Simulation summary

Within r2SCAN, In5AlAs3Bi3 (#156) (-3% uniaxial strain along [11-20], other dimensions held) (remark: without LO-TO splitting) is found to have a highest Γ-point phonon frequency of 350 cm^-1.
Sr3Al2As3P (#5) (+2.4% uniaxial strain along [100], other dimensions held) was studied in r2SCAN, where its strain energy equals 4.305 meV per atom and its tension-positive uniaxial stress equals 2.084 GPa.
ruthenium dioxide (#136) was studied in LDA, where its heat of formation equals -1.51 eV atom⁻¹. When it is measured, the formation enthalpy is -72.8 kcal/mol, or -1.05 eV/atom (298 K).
Within PBEsol, RaHfO3 (radium hafnium oxide) (#221) is found to have a bulk modulus of 167 GPa.
Hf2V4CN5 (#156) was studied in vdW-DF-cx (remark: doubtful: it includes the strain energy of another functional's geometry), where its heat of formation equals -1.28 eV atom⁻¹.
gallium arsenide (#136) was studied in PBEsol, where its volume per atom equals 23.9 Å3/atom. In experiments on GaAs (F-43m), the volume is 22.59 Å³/atom (diffraction).
Pd2Ag2Al (I4/mmm) (+4.5% shear strain between [100] and [001]) was studied in PET-OMat-S (machine-learned potential), where its strain energy equals 5.476 meV per atom and its shear stress equals 2.453 GPa.
Sc2AsTe (#166) was studied in TM, where its average DOS within approximately ±0.2 eV of the Fermi level equals 0.444 states/eV per atom and its Fermi-surface average of vF equals 4.948 10⁵ m/s.
the V-Cr compound VCr (#221) was studied in HSE06, where its computed band-gap energy equals 0.00 eV.
Within r2SCAN, ordered BaHf0.5Zr0.5O3 (#225) (-2% biaxial strain in the (001) plane) (remark: without LO-TO splitting) is found to have a highest Γ-point phonon frequency of 862 cm^-1.
Within PBEsol, 27R-silicon carbide (+3% uniaxial strain along [1-100], other dimensions held) is found to have a lowest zone-centre optic mode frequency (negative when imaginary) of 96.93 cm^-1.
CdIn2SiP4 (#121) was studied in PBEsol, where its bulk modulus equals 74 GPa.
GdCuO2 (P63/mmc) (-3% biaxial strain in the (0001) plane) was studied in PBEsol, where its lattice parameter a equals 3.482 angstrom, its lattice parameter c equals 11.49 angstrom, its ρ equals 6.957 g cm⁻³, its mean nearest-neighbour (NN) spacing equals 1.918 angstrom, its minimum first-shell distance around O equals 1.798 angstrom and its first-shell O bond distance (max.) equals 1.798 angstrom.
Within HSE06, Ti2MnB2 (titanium manganese boride) (#65) is found to have a volume per atom of 10.3 Å3/atom.
Within MACE-MPA-0 (machine-learned potential), the La-Pd-Cu compound LaPdCu4 (#65) is found to have a GH of 40.61 GPa, an E_Hill of 107.2 GPa, a Hill-averaged Poisson ratio of 0.320, a longitudinal sound speed in the polycrystalline material of 4.277 km/s, an isotropic aggregate VS of 2.200 km/s and a Debye temperature from elastic wave velocities of 288.2 K.
Within HISS, Cu4Ag4Ge (copper silver germanide) (#139) (remark: doubtful) is found to have an average DOS within approximately ±0.2 eV of the Fermi level of 0.194 states/eV per atom.
ordered Mg0.2Cd0.2Zn0.6Se (#160) was studied in DD-RSH-CAM, where its computed band-gap energy equals 2.62 eV.
zinc metagermanate (#38) (+2.4% uniaxial strain along [010]) was studied in PET-OMat-S+D3(BJ) (machine-learned potential), where its strain energy equals 4.938 meV per atom and its tension-positive uniaxial stress equals 4.562 GPa.
Within r2SCAN+SOC, Ta3GaC (tantalum gallium carbide) (#63) (remark: doubtful: it includes the strain energy of another functional's geometry) is found to have a heat of formation of -0.59 eV atom⁻¹.
the Ca-Zn-Ga compound CaZn3Ga (#107) (on the lattice of SrZn3Ga) was studied in LDA, where its average DOS within approximately ±0.2 eV of the Fermi level equals 0.423 states/eV per atom.
the Pd-Pt-Au compound Pd2PtAu (#123) was studied in r2SCAN, where its average DOS within approximately ±0.2 eV of the Fermi level equals 1.485 states/eV per atom and its Fermi-surface average of vF equals 2.685 10⁵ m/s.
ordered In0.25Ga0.75Sb (#38) was studied in r2SCAN0, where its computed minimum vertical band gap equals 1.170 eV. When In0.25Ga0.75Sb (alloy, F-43m) is measured, the band gap is 0.5 eV (polycrystal, 300 K, electrical and optical).
Cd2Zn4S3Te3 (#156) was studied in PBEsol (remark: doubtful), where its c-axis κ_lat at 300 K equals 1.696 W/m-K.
ordered AlP0.5As0.25Sb0.25 (#38) (+0.75% biaxial strain in the (001) plane) was studied in rSCAN, where its computed minimum vertical band gap equals 0.956 eV.
FrAg3S2 (francium silver sulfide) (#164) was studied in HSE06, where its computed band-gap energy equals 3.04 eV.
the Ta-Fe-Co-Pt compound Ta2FeCoPt4 (#65) (on the lattice of Ta2FeCoNi4) was studied in r2SCAN, where its total magnetic moment per atom equals 0.43 μB/atom.
Within PBEsol, CuAu-ordered GaAlAs2 (P-4m2) (at 4 GPa) is found to have a volume per atom of 21.7 Å3/atom.
Within r2SCAN, PtAl6Si2 (platinum aluminum silicide) (#189) is found to have a phonon contribution to the basal-plane electrical resistivity at 300 K of 24.26 uOhm cm, a c-axis ρe-ph at 300 K of 8.688 uOhm cm, an electron-phonon coupling parameter of 0.423 and a conduction-electron mean free path at 300 K of 11.28 nm.
LiLuC2O6 (#148) (+2.4% uniaxial strain along [0001]) was studied in r2SCAN+D4, where its lowest zone-centre optic mode frequency (negative when imaginary) equals 93.48 cm^-1, its ⟨ε∞⟩ equals 2.865, its n∞ (orientational average) equals 1.693 and its ne − no equals -0.209.
Within WC, Hf3ZrTi2Au3Cu3 (Cmm2) is found to have an average DOS within approximately ±0.4 eV of the Fermi level of 0.561 states/eV per atom.
Within r2SCAN+SOC, the Ru-Ga compound Ru3Ga (#225) is found to have an average DOS within approximately ±0.2 eV of the Fermi level of 0.920 states/eV per atom, a largest local magnetic moment (spin contribution) of 1.670 μ_B and a maximum absolute site-resolved orbital moment m_orb of 0.060 μ_B.
the Mn-Ni-Pt compound Mn2NiPt9 (#164) (+2.4% biaxial strain in the (0001) plane) was studied in AM05, where its average DOS within approximately ±0.4 eV of the Fermi level equals 1.139 states/eV per atom, its spin polarization near the Fermi level equals -0.39 % and its largest local magnetic moment (spin contribution) equals 3.696 μ_B.